Computed values

In2GaAs3 (P3m1) was studied in r2SCAN+D4, where its mean atomic volume equals 26.3 Å3/atom.

InAgTi2O6 (I-42m) was studied in GGA-PBE, where its mean atomic volume equals 11.4 Å3/atom.

La4SbP3 (Pm-3m) was studied in GGA-PBE, where its mean atomic volume equals 29.7 Å3/atom.

Within rigid-ion Morse (force field), ordered Sn0.5Si0.25Ge0.25O2 (Cmmm) (under 4 GPa pressure) is found to have a mean atomic volume of 10.2 Å3/atom.

TbAs (Fm-3m) (-1.5% biaxial strain in the (001) plane) was studied in GGA-PBEsol, where its mean atomic volume equals 23.2 Å3/atom. In experiments on unstrained TbAs (Fm-3m), the volume is 24.69 Å³/atom (diffraction).

Li2WO4 (Fd-3m) (+2.4% biaxial strain in the (001) plane) was studied in GGA-PBEsol, where its mean atomic volume equals 11.0 Å3/atom. Experimentally, unstrained Li2WO4 (C2/c) has a volume of 10.36 Å³/atom (diffraction).

Within CHGNet 0.3.0 (machine-learned potential), MnFePt6 (P4/mmm) (+1.5% (100) biaxial strain) is found to have a mean atomic volume of 15.1 Å3/atom.

chalcopyrite ZnSnP2 was studied in GGA-PBEsol, where its mean atomic volume equals 22.3 Å3/atom.

ordered Sn0.125Ge0.75Si0.125 (P3m1) was studied in GFN1-xTB (tight binding), where its mean atomic volume equals 25.0 Å3/atom.

Within GGA-PBE, Hf3CrC2N2 (P4mm) is found to have a mean atomic volume of 11.6 Å3/atom.

Within GGA-PBE, V3CrSi3 (C2/m) is found to have a mean atomic volume of 13.3 Å3/atom.

Within SCAN, PdIrGe (P4/nmm) is found to have a mean atomic volume of 15.3 Å3/atom.

NaSH (Pbcm) was studied in LDA, where its mean atomic volume equals 15.3 Å3/atom.

Within GGA-PBEsol, Nb4C3Hf (P63/mmc) (+1.5% biaxial strain in the (0001) plane) is found to have a mean atomic volume of 13.7 Å3/atom.

Within GGA-PBE, TiOF2 (P4/mmm) (at 4.5 GPa) is found to have a mean atomic volume of 13.9 Å3/atom.

Sn2BiNbO6 (Amm2) was studied in r2SCAN+rVV10, where its mean atomic volume equals 16.2 Å3/atom.